{"compound": "Y3Te2Se2", "space_group": "C2/m, monoclinic", "method": "r²SCAN+rVV10", "shear modulus [GPa]": 31, "elastic modulus [GPa]": 77}
{"compound": "Mn3Co3Ga2", "space_group": "Pmmm, orthorhombic", "method": "r2SCAN", "remark": "the magnetic order is undecided", "maximum magnetic moment on an individual atom [Bohr magnetons]": 3.58, "magnetization [T]": 1.75, "magnitude of the spin polarization at the Fermi level [%]": 22, "energetic preference for ferromagnetism over the lowest-lying alternative ordering [meV per magnetic atom]": 2}
{"compound": "Ba2Sr2CaTi5O15(010) surface", "space_group": "Pm, monoclinic", "method": "r2SCAN", "γ_surf [J m⁻²]": 1.16}
{"compound": "MnP-type NiSi", "lab value": "density = 5.92 g/cm³", "method": "PBEsol", "density [g cm⁻³]": 6.11, "energy above the convex hull of competing phases [meV atom⁻¹]": -41, "Fermi-level density of states [per eV per atom]": 0.25}
{"compound": "Ti8C4N3", "space_group": "C2/m", "method": "PBEsol", "K0 [GPa]": 254}
{"compound": "Cu2ZnSiTeS3", "space_group": "Cm, monoclinic", "method": "Boltzmann equation in r²SCAN", "relative coherence contribution to the lattice thermal conductivity at room temperature (BTE, r2SCAN) [%]": 1.70, "ratio of largest to smallest principal lattice thermal conductivity at room temperature from the phonon Boltzmann equation at the r²SCAN level": 1.27, "lowest directional κL at room temperature (r2SCAN, phonon BTE) [W/(m·K)]": 5.11, "⟨Γ/ω⟩ (phonon BTE, r2SCAN, 300 K) [%]": 2.92, "average κL (r2SCAN, 300 K) [W/(m·K)]": 5.65}
{"compound": "Sb5Se5S2", "space_group": "P-3m1, trigonal", "method": "r²SCAN+rVV10", "magnetic moment [μB/atom]": 0.00}
{"compound": "PrBO3", "space_group": "Pnma", "method": "r2SCAN", "average volume per atom [Å³/atom]": 12.0}
{"compound": "Ba3Nb2O7", "space_group": "I4/mmm, tetragonal", "method": "isotropic Eliashberg theory in r²SCAN", "isotropic Eliashberg Tc (r2SCAN, SOC-corrected where applicable) [K]": 0.0}
{"compound": "RbLuZnSe3", "space_group": "Cmcm", "method": "r²SCAN+rVV10", "average volume per atom [Å³/atom]": 27.3}
{"compound": "Ag2HgGeTeS3", "space_group": "Cm, monoclinic", "method": "HSE06", "calculated min. direct gap [eV]": 0.91, "density [g cm⁻³]": 5.84, "energy above the convex hull of competing phases [meV atom⁻¹]": 41}
{"compound": "Li2HgSiSe4", "space_group": "I-42m, tetragonal", "method": "strained cells' levels (r²SCAN, without spin-orbit coupling)", "deformation potential constant E1 for electrons [eV]": 3.8}
{"compound": "NaO3", "space_group": "Imm2, orthorhombic", "method": "r²SCAN+U", "density [g cm⁻³]": 2.28, "energy above the convex hull of competing phases [meV atom⁻¹]": -13}
{"compound": "Gd5Y3O12", "space_group": "I212121", "method": "Boltzmann equation in r²SCAN", "remark": "without scattering by spins", "ratio of largest to smallest principal lattice thermal conductivity at room temperature from the phonon Boltzmann equation at the r²SCAN level": 1.04, "lowest directional κL at room temperature (r2SCAN, phonon BTE) [W/(m·K)]": 9.54, "average κL (r2SCAN, 300 K) [W/(m·K)]": 9.76}
{"compound": "La2Cu2Al", "space_group": "C2/c", "system": "(100) surface", "method": "r2SCAN", "E_vac − EF [eV]": 2.43}
{"compound": "SnVO4", "space_group": "I41md, tetragonal", "system": "temperature: 300", "method": "r2SCAN", "remark": "without scattering by spins", "phonon thermal conductivity κph in the direction where it is highest, from the Boltzmann equation with r2SCAN at room temperature [W/(m·K)]": 2.95, "direction-averaged phonon thermal conductivity of the isotopically pure crystal at room temperature from the Boltzmann transport equation with r2SCAN [W/(m·K)]": 2.88, "aa component of the lattice thermal conductivity tensor at room temperature (BTE with r2SCAN force constants) [W/(m·K)]": 2.95, "r2SCAN lattice thermal conductivity κL in the b direction at room temperature from the phonon Boltzmann equation [W/(m·K)]": 2.95, "κph ∥ c (300 K, BTE, r2SCAN) [W/(m·K)]": 2.72}
{"compound": "BaSi4O9", "space_group": "P321, trigonal", "method": "Boltzmann equation in r²SCAN", "relative coherence contribution to the lattice thermal conductivity at room temperature (BTE, r2SCAN) [%]": 10.42, "⟨Γ/ω⟩ (phonon BTE, r2SCAN, 300 K) [%]": 0.80}
{"compound": "MgNi2F6", "space_group": "P-31m", "system": "(2-1-12) surface", "method": "r²SCAN+U", "γ_surf [J m⁻²]": 0.79}
{"compound": "mullite-type Bi2Ga4O9", "system": "start: r²SCAN", "lab value": "band gap = 2.75 eV (powder)", "method": "G₀W₀@r²SCAN", "minimum direct G0W0 band gap (r2SCAN starting point) [eV]": 4.83, "difference between the direct and fundamental band gaps (G0W0 from r2SCAN) [eV]": 0.02}
{"compound": "Pb2GeTeSe2", "space_group": "P3m1", "method": "Boltzmann equation in r²SCAN+rVV10", "⟨Γ/ω⟩ (phonon BTE, r2SCAN, 300 K) [%]": 10.39}
{"compound": "Mg2CdO3", "space_group": "P-3m1, trigonal", "method": "a fit to the RPA's screening (on r²SCAN's bands)", "range-separation parameter [Å⁻¹]": 1.44}
{"compound": "β-Al2TiO5", "space_group": "Cmcm", "method": "an optimally tuned hybrid", "calculated energy gap [eV]": 5.77}
{"compound": "BaTl2Pb4", "space_group": "C2/m, monoclinic", "method": "r2SCAN", "magnetic moment [μB/atom]": 0.00}
{"compound": "inverse spinel NiFe2O4", "space_group": "Imma", "lab value": "NiFe2O4 (Fd-3m): thermal conductivity = 12.3 W/(m K) (polycrystal, 93.3% dense, 300 K, laser flash diffusivity); NiFe2O4 (inverse spinel, Fd-3m): thermal conductivity = 3.8 W/(m K) (298 K, approximate value)", "method": "r²SCAN+U", "remark": "without scattering by spins", "κL along a at room temperature (BTE, r2SCAN+U) [W/(m·K)]": 29.95, "lattice contribution to the thermal conductivity along b at room temperature (Peierls–Boltzmann equation, r2SCAN with a Hubbard U correction) [W/(m·K)]": 29.57, "κph ∥ c (300 K, BTE, r2SCAN with Hubbard U) [W/(m·K)]": 27.84, "maximum directional κL at room temperature from the r2SCAN+U phonon Boltzmann transport equation [W/(m·K)]": 29.95, "orientation-averaged κph at room temperature with all elements monoisotopic (Boltzmann transport, r2SCAN with a Hubbard U correction) [W/(m·K)]": 29.41}